Computed values

Task: estimate the PET-OMat-S (machine-learned potential) result for the As$_{i}^{0}$ defect in zinc-blende indium arsenide (F-43m) (As-rich limit, 32-atom supercell).
Answer: formation energy 2.31 eV

Task: estimate the MACE-MPA-0 (machine-learned potential) result for HZO (Pmmn).
Answer: volume 11.5 Å³ per atom

Q: What does PET-MAD-S 1.6 (machine-learned potential) give for the (100) surface of Sc2Ni2Sn (P4/mbm) (10.5 Å film)?
A: The surface energy is 1.62 J/m².

Q: What does PBE give for Sr$_{2}$ZrO$_{4}$ (Pbam)?
A: The density is 5.114 g/cm³, the mean distance to the nearest neighbour is 2.236 Å, the lattice constant a is 6.089 Å, the lattice constant b is 10.35 Å, the lattice constant c is 3.404 Å and the mean distance from Zr to its 6 nearest neighbours is 2.159 Å.

In the lab, YCo2B2 (I4/mmm) shows a = 3.563, c = 9.33 Å (diffraction).
Q: What does PBEsol give for YCo$_{2}$B$_{2}$ (I4/mmm)?
A: The lattice constant a is 3.511 Å and the lattice constant c is 9.269 Å.

When Al0.40Ga0.60As (alloy, F-43m) is measured, the band gap is 1.92 eV (film, 296 K, band-edge photoluminescence peak energy, composition by AES).
Q: What does r²SCAN give for the Cd$_{Ga}$ defect (site 1 of 3) in Ga$_{3}$Al$_{2}$As$_{5}$ (Cm) (1/9 substitution) (remark: doubtful)?
A: The computed widest gap near the Fermi level is 0.872 eV.

Task: estimate the WC result for HfN (P63/mmc).
Answer: density of states within about 0.2 eV of the Fermi level 0.265 states/eV per atom

Task: estimate the AM05 result for SnGe$_{2}$STe$_{2}$ (Cm) (remark: doubtful: it includes the strain energy of another functional's geometry).
Answer: formation energy -0.16 eV per atom

Task: estimate the PET-OMAD-S (machine-learned potential) result for WSiC$_{2}$ (R3m).
Answer: bulk modulus 229 GPa

In experiments on Y2O3 (cubic, Ia-3), the mean surface energy is 1.66 J/m² (surface enthalpy).
Task: estimate the PET-MAD-S 1.6 (machine-learned potential) result for the (0001) surface of Y2O3 (R-3c) (7.6 Å film).
Answer: surface energy 1.61 J/m²

Task: estimate the HSE06@PBE result for zinc metasilicate (100) (C2/m) (film thickness 17.6 Å).
Answer: computed band gap 3.33 eV

Q: What does PET-OMAD-S (machine-learned potential) give for orthorhombic Ta₂WCN₂ (Amm2)?
A: The formation energy is -0.82 eV per atom.

Q: What does PBE+D3(BJ) give for a 2D slab of Hf$_{3}$SSe$_{5}$ (Cm) (1 monolayer)?
A: The formation energy is -1.28 eV per atom.

Q: What does vdW-DF-cx give for Sr2Pd3AuGe4 (C222) (remark: doubtful: it includes the strain energy of another functional's geometry)?
A: The formation energy is -0.69 eV per atom.

Q: What does r²SCAN give for Mo6InAs (Pm-3)?
A: The density of states within about 0.4 eV of the Fermi level is 0.505 states/eV per atom.

Task: estimate the LDA result for Zn substituting for Al (site 2 of 2) in defect chalcopyrite CdAl2Te4 (I-4) (1 in 10).
Answer: computed widest gap near the Fermi level 1.509 eV and computed gap between filled and empty levels 0.000 eV

Q: What does PBE+D3(BJ) give for the Pb$_{Ga}$ defect in InGaAlN$_{3}$ (P3m1) (1/4 substitution) (remark: doubtful)?
A: The net spin moment of the cell is 0.123 μB and the largest spin moment on one atom is 0.019 μB.

Task: estimate the CHGNet 0.3.0 (machine-learned potential) result for ScLaBiFeO$_{6}$ (R3) (remark: not the ground state).
Answer: volume 13.3 Å³ per atom

Q: What does PBE+D3(BJ) give for a sheet of Bi2Te3 (R-3m) (1 layer)?
A: The formation energy is -0.14 eV per atom.

Q: What does LAK give for a neutral H interstitial in Hf4ZrN5 (C2/m) (30-atom cell, from the pure elements) (remark: doubtful: it includes the strain energy of another functional's geometry)?
A: The formation energy is 1.29 eV.

Task: estimate the HSE06@PBE result for a sheet of Hf3ZrS8 (P2/m) (1 layer).
Answer: computed smallest direct gap 2.143 eV

Q: What does vdW-DF-cx give for TaNbAsP (Imm2) (remark: doubtful)?
A: The mean Fermi velocity is 3.201 10⁵ m/s.

Q: What does PET-OMAD-S (machine-learned potential) give for zirconium titanate (P2$_{1}$)?
A: The volume is 10.6 Å³ per atom.

Q: What does LDA give for the (001) surface of LaCoAl4 (Pmma) (13.8 Å film)?
A: The work function is 3.37 eV.